Experimentally, MnTe2 (Pa-3) has a volume of 27.89 Å³/atom (diffraction). r²SCAN+rVV10 predicts that pyrite-type MnTe2 has an atomic volume of 28.1 Å3/atom. PET-OMAD-S (machine-learned potential) gives orthorhombic CN (Pnnm) an atomic volume of 6.2 Å3/atom. SCAN+rVV10 predicts that tetragonal GaHfMg2 (P4/mmm) has an atomic volume of 18.6 Å3/atom. PBEsol predicts that AuIn3As2S2 (P-4m2) has an atomic volume of 25.8 Å3/atom. vdW-DF2 predicts that cubic Cu3SrGe4O12 (Im-3) has an atomic volume of 10.7 Å3/atom. r²SCAN+rVV10 gives PbS3 (P21/m) (at 1.5 GPa) an atomic volume of 23.8 Å3/atom. PET-OMat-S (machine-learned potential) predicts that tetragonal InZn7Ba2 (P-4m2) (remark: doubtful: it relaxed to a cell whose proportions differ from the given one's by over 8%) has an atomic volume of 23.7 Å3/atom. LDA predicts that rhombohedral AuSr2O2I (R-3m) has an atomic volume of 23.2 Å3/atom.